formula; symmetry; case; measured; method; calculated max. energy gap near EF [eV]; calculated energy gap between occupied and unoccupied states [eV]
sodium carbonate; P-1; neutral C vacancy, 36-atom supercell; -; HSE06@PBE; 4.782; 4.782
Ca2Mg4AsBi3; P3m1; In on the Mg site (site 3 of 4), 8.33% In doping; -; PBEsol; 0.330; 0.000
InGa2AlAs4; P-4m2; neutral As vacancy (next to 2 Ga and 2 In), 64-atom supercell; -; LDA; 0.505; 0.000
ordered In0.6Al0.4As; Cm; P on the As site (site 2 of 5), site fraction 1/15; -; PBE+D4; 0.474; 0.474
Na2HgO2; I4/mmm; -; -; AM05; 1.698; 1.698
titanium trisulfide; P21/m; neutral S vacancy (site 3 of 3), biaxially strained by -1% in the (001) plane, cell of 32 atoms; TiS3 (P21/m): optical gap 1.07 eV (at an unstated temperature, from the photocurrent's spectrum, on interconnected ribbons); HSE06; 0.892; 0.892
calcium chloride; Fm-3m; neutral Cl vacancy, 24-atom supercell; undoped CaCl2 (Pnnm): band gap 10.5 eV (single crystal, XPS and quantum yield); BLYP; 4.024; 0.443
BST50; Amm2; F on the O site (site 2 of 4), 16.7% F doping; Ba0.5Sr0.5TiO3 (alloy, Pm-3m): optical gap 3.2 eV (film, spin-coated at 8000 rpm on Si(100), annealed 850 C, reflectance Tauc plot); rSCAN; 2.593; 0.000